Calculated properties

Ga12Ir3Co (space group Amm2) was studied in LDA, where its electronic density of states near the Fermi level (within about 0.4 eV) equals 0.288 states/eV per atom.
hexagonal palladium silicide(10-10) (5.6 Å slab) was studied in PBEsol, where its γ_surf equals 1.76 J/m^2.
Within LDA, the neutral Bi self-interstitial in CuAu-type BiNa (32-atom supercell, Bi-rich conditions) (remark: doubtful: it includes the strain energy of another functional's geometry) is found to have a defect formation enthalpy ΔHf of 1.24 eV.
A free-standing 2D crystal of ordered As2S1.5Se1.5 (space group Cm) (number of layers: 2) was studied in PBE+D3(BJ) (remark: doubtful), where its valence band maximum below the vacuum level equals 5.26 eV.
Cd3F2Cl4 (space group I4/mmm) was studied in PET-MAD-S 1.6 (machine-learned potential), where its highest Γ-point phonon frequency of the simulation cell equals 523.0 1/cm.
Within revTPSS, B2 RhAl (space group Pm-3m) is found to have a volume of 13.2 Å³ per atom.
Within PBE+D3(BJ), B3 aluminum arsenide is found to have a volume of 22.8 Å³ per atom. In the lab, it shows a volume of 22.67 Å³/atom (diffraction).
coloradoite (mercury telluride) was studied in r2SCAN, where its volume equals 35.5 Å³ per atom. In the lab, HgTe (F-43m) shows a volume of 33.85 Å³/atom (diffraction).